Simulation summary

Formula, Space group, Case, Theory, Net magnetic moment [μB per atom], experimental value
LaYCo4Au4As4, Pm, -, GGA-PBE, 0.1, -
LaMnBiO, P4/nmm, at 4 GPa, GGA-PBEsol, 0.0, -
CoPd3B2, Fmm2, on the lattice of CoNi3B2, GGA-PBEsol, 0.0, -
Co3Pt2Ni3, P-4m2, +2% biaxial strain in the (001) plane, LDA, 0.9, -
Ba2CaOsO6, Fm-3m, +2.25% biaxial strain in the (111) plane, GGA-PBEsol, 0.2, -
FeCoPtNi, Pm, "-2.25% uniaxial strain along [100], other dimensions held", GGA-PBEsol, 1.3, "unstrained Fe0.25Co0.25Ni0.25Pt0.25 (alloy, Fm-3m): saturation moment per atom 1.464 μB (magnetization isotherm at 50 K)"
PbCaFeNbO6, F-43m, -, AM05+U, 0.5, -
Sr4TiCr6O16, I-43m, -, PBE+U, 0.6, -
Ti3MoRuCo, P4mm, -0.5% biaxial strain in the (001) plane, GGA-PBE, 0.1, -
rutile VO2, P42/mnm, -, HSE, 0.3, -
MnBi, P63/mmc, at 6 GPa, GGA-PBEsol, 1.6, "MnBi (NiAs type, P63/mmc) at ambient pressure: saturation moment per atom 1.98 μB (annealed above 200 C)"
Lu2FeB2C2, Ibam, -, GGA-PBE, 0.0, -